Compound; Symmetry; Case; Functional; Remark; Result; experiment
fergusonite LaNbO4; -; +0.8% axial strain in the [001] direction; WC; -; "energy relative to the unstrained structure 0.439 meV per atom; σ (uniaxial, tension positive) 1.231 GPa"; -
In3AlN3As; Cm; -; rSCAN; -; calculated direct gap Eg,dir 0.331 eV; -
PtCo2NiGe2; Pmm2; -; TM; doubtful: it includes the strain energy of another functional's geometry; E_mix (ref. PtNi3Ge2 and PtCo3Ge2, both P4mm) 9.689 meV per atom; -
WRu2Zn; Fm-3m; at 10 GPa; PET-OMat-S (machine-learned potential); without LO-TO splitting; highest optical phonon frequency at Γ 252 1/cm; -
Au1 Ba2 Cd3 Ge4; C222; -; PET-MAD-S 1.6 (machine-learned potential); -; bulk modulus B0 55 GPa; -
ordered Si0.5Ge1.5N2O; P1; -; DFT (r2SCAN); -; average volume per atom 12.7 Å³/atom; -
LaLuCu2O2Te2; P4mm; -; TASK; -; calculated direct gap Eg,dir 2.069 eV; -
As2 B1 In3 N2; Cm; -; OFR2; -; average volume per atom 18.0 Å³/atom; -
Ba1 Mg3 O4; Pm-3m; -; r²SCAN+D4; doubtful; directional harmonic mean hole mass ⟨1/mh*⟩⁻¹ 0.632 mₑ; -
Ga2 N1 P1; P4/mmm; (001) biaxial strain, ε = -2.4%; DFT-PBEsol; without LO-TO splitting; highest optical phonon frequency at Γ 396 1/cm; -
Au1 F1 Rb2; R-3m; -; DD-RSH-CAM+SOC; -; calculated direct gap Eg,dir 3.800 eV; -
cubic perovskite BaSiO3; -; -; MACE-MPA-0 (machine-learned potential); without LO-TO splitting; highest optical phonon frequency at Γ 481 1/cm; -
Se1 Ta2; P4/nmm; -2.4% axial strain in the [110] direction; r²SCAN+rVV10; -; calculated band gap 0.00 eV; unstrained Se1 Ta2 (P4/nmm): band gap 0 eV (a metal, no gap)
InAl3P3Sb; R3m; -; SOGGA; doubtful: the gap is so narrow that the bands may be inverted; directional harmonic mean hole mass ⟨1/mh*⟩⁻¹ 0.259 mₑ; -
hafnon (HfSiO4); -; (001) biaxial strain, ε = +1%; DFT (LDA); -; "energy relative to the unstrained structure 2.623 meV per atom; mean in-plane stress σ∥ (positive = tensile) 4.308 GPa"; -
Mg3Zn3Se4Te2; P3m1; -; r²SCAN+rVV10; -; calculated direct gap Eg,dir 1.489 eV; -
Cd2 Hg1 S3; P63mc; -; Stillinger-Weber (force field); -; average volume per atom 24.9 Å³/atom; -
NiAs-type ScTe; -; -; DFT (r2SCAN); -; "electronic DOS in a window of about ±0.2 eV centered on the Fermi energy 0.775 states/eV per atom; ⟨vF⟩ 2.960 10⁵ m/s"; -
Ni2 Si2 Zr1; I4/mmm; (001) plane strained biaxially by +2.4%, remaining dimensions unchanged; DFT (r2SCAN); -; "average nearest-neighbour interatomic distance 2.416 angstrom; shortest Zr–neighbor distance in the first coordination shell 2.962 angstrom; distance from zirconium to the furthest atom in its first coordination sphere 3.082 angstrom"; -
ordered CuIn0.5Ga0.5O2; C2/m; -; DFT (LDA); -; formation enthalpy -1.39 eV atom⁻¹; -
δ-WN; P-6m2; -; DFT (r2SCAN); -; average volume per atom 10.2 Å³/atom; volume 10.23 Å³/atom (diffraction)
Cs1 H1 S1; I4mm; -; DFT (r2SCAN); -; "length of lattice vector a 5.040 angstrom; unit cell dimension c 7.985 angstrom; theoretical density 2.717 g cm⁻³; average nearest-neighbour interatomic distance 1.973 angstrom"; -
Co5Al; Cmmm; -; EAM (force field); -; average volume per atom 12.0 Å³/atom; -
C1 Cs1 F1 O3 Pb1; P-6m2; (0001) biaxial strain, ε = +0.5%; PBEsol+SOC; without LO-TO splitting; highest optical phonon frequency at Γ 1404 1/cm; unstrained C1 Cs1 F1 O3 Pb1 (P-6m2): highest zone-centre phonon 1407 cm⁻¹ (vibrational spectroscopy)